DFT results

PBEsol gives Cr3MoRu2 (R-3m) a B_0 of 284 GPa. r2SCAN predicts that Sc2C3N6 (C2/m) has a B_0 of 126 GPa. PBEsol predicts that BeZnS2 (P3m1) has a B_0 of 86 GPa. PBEsol gives SrYZn2Si2 (P-3m1) a B_0 of 71 GPa. PET-OMAD-S (machine-learned potential) gives ScAgTe2 (P-3m1) a B_0 of 58 GPa. LDA gives Mg2SrWO6 (C2/m) a B_0 of 133 GPa. SevenNet-0 (machine-learned potential) gives Ni2AuPb (P4/mmm) a B_0 of 123 GPa. PBEsol predicts that MgAl2B6 (P6/mmm) has a B_0 of 182 GPa. PET-OMat-S (machine-learned potential) predicts that Cu2Al2SeSTe2 (C2) has a B_0 of 57 GPa. PBEsol predicts that ScW2B4 (Immm) has a B_0 of 296 GPa. PBEsol predicts that Hf2Si2TeSe (P4mm) has a B_0 of 82 GPa. rVV10 predicts that Ga3Al3TeSe2S3 (P31m) has a B_0 of 31 GPa. PET-OMat-S+D3(BJ) (machine-learned potential) predicts that ZnP2 (Pna2_1) has a B_0 of 75 GPa. Experimentally, ZnP2 (P43212) has a bulk modulus of 63.6 GPa (by ultrasound, on a single crystal). PBEsol gives SrNi2Al9 (P6/mmm) a B_0 of 85 GPa. PBEsol gives MoRh2Al (P4/mmm) a B_0 of 252 GPa. PBEsol gives Co2NiCu3Sn6 (R-3) a B_0 of 114 GPa.